When triclinic iron indium gallium selenide (FeIn2GaSe4) [P1] is calculated with HSE06, the calculated energy gap is 0.91 eV.
When orthorhombic metaboric acid [P2_12_12_1] is calculated with HSE06, the calculated energy gap is 8.96 eV.
We ran r2SCAN on hexagonal ordered Sr0.5Ca0.5NiP [P-6m2] and found that its calculated energy gap is 0.00 eV.
We ran HSE06 on tetragonal Pb2(CO3)I2 [P4/mbm] and found that its calculated energy gap is 2.86 eV.
We ran HSE06 on trigonal magnesium beryllium phosphide (MgBe2P2) [P-3m1] and found that its calculated energy gap is 1.30 eV.
We ran r2SCAN on tetragonal Th2Tl intermetallic [I4/mcm] and found that its calculated energy gap is 0.00 eV.
When tetragonal lanthanum iron germanide (LaFe2Ge2) [I4/mmm] is calculated with LDA, the calculated energy gap is 0.00 eV. In experiments on it, the band gap is 0 eV (a metal, no gap).
When cubic actinium boride (AcB6) [Im-3m] is calculated with r2SCAN, the calculated energy gap is 0.00 eV.
When orthorhombic Li7Ba2Zn intermetallic [Imm2] is calculated with PBEsol, the calculated energy gap is 0.00 eV.
When half-Heusler ZrPdSn is calculated with r2SCAN+rVV10, the calculated energy gap is 0.56 eV.
We ran r2SCAN+rVV10 on triclinic Ge2(SH)2S3 [P-1] and found that its calculated energy gap is 3.10 eV.
When tetragonal beryllium aluminum sulfide (BeAl2S4) [I-4] is calculated with GW (G0W0@r2SCAN), the calculated energy gap is 4.79 eV.
We ran HSE06 with spin-orbit coupling on Sr2AlSbO6 [Fm-3m] and found that its calculated energy gap is 4.24 eV.
We ran r2SCAN on hexagonal rhodium cadmium arsenide (Rh6CdAs4) [P-6m2] and found that its calculated energy gap is 0.00 eV.
When cubic cesium cerium iodide (Cs2CeI6) [Fm-3m] is calculated with HSE06, the calculated energy gap is 1.79 eV.
When cubic gallium trifluoride [Pm-3m] is calculated with HSE06, the calculated energy gap is 7.10 eV. In the lab, GaF3 (R-3c) shows a band gap of 9.8 eV.
When tetragonal ZrCd2Pb intermetallic [P4/mmm] is calculated with PBE, the calculated energy gap is 0.00 eV.
When tetragonal lanthanum tin sulfide (La2SnS4) [I-42d] is calculated with r2SCAN, the calculated energy gap is 1.87 eV.
When orthorhombic cesium lutetium scandium oxide (Cs3LuSc2O6) [Pna2_1] is calculated with r2SCAN, the calculated energy gap is 4.08 eV.
We ran GW (G0W0@r2SCAN) on triclinic cesium lutetium scandium oxide (Cs4LuSc3O8) [P1] and found that its calculated energy gap is 5.73 eV.
We ran r2SCAN on monoclinic tantalum tungsten rhodium silicide (TaWRh2Si2) [P2_1/m] and found that its calculated energy gap is 0.00 eV.
When trigonal TeSe [P3_221] is calculated with an optimally tuned hybrid with spin-orbit coupling, the calculated energy gap is 0.93 eV. Measurements on Se0.5Te0.5 (alloy, P3121) find an optical gap of 0.75 eV (approximate, nominal composition, optical absorption).
We ran PBEsol on LiCuGa [P63/mmc] and found that its calculated energy gap is 0.00 eV.
We ran HSE06 on tetragonal NaPbSeBr [P4/nmm] and found that its calculated energy gap is 1.55 eV.
We ran HSE06 on orthorhombic germanium dihydride [Cmcm] and found that its calculated energy gap is 3.27 eV.
When PbBiHg2F7 [P1] is calculated with HSE06, the calculated energy gap is 4.01 eV.
We ran HSE06 on rhombohedral sodium strontium phosphide (Na4SrP2) [R-3m] and found that its calculated energy gap is 1.55 eV.
We ran HSE06 on rhombohedral Sr2CoH6I [R-3m] and found that its calculated energy gap is 4.50 eV.
When rhombohedral Li4AlH3O2 [R-3m] (start: r²SCAN) is calculated with GW (G0W0@r2SCAN), the calculated energy gap is 6.23 eV.
We ran HSE06 on tetragonal thallium lead tantalum oxide (TlPb2Ta3O10) [P4/mmm] and found that its calculated energy gap is 3.13 eV.
When trigonal sodium palladium bromide (Na2PdBr6) [P-31m] is calculated with r2SCAN+rVV10, the calculated energy gap is 0.78 eV.
When tetragonal lithium barium phosphide (LiBaP) [P4/nmm] is calculated with HSE06, the calculated energy gap is 0.80 eV.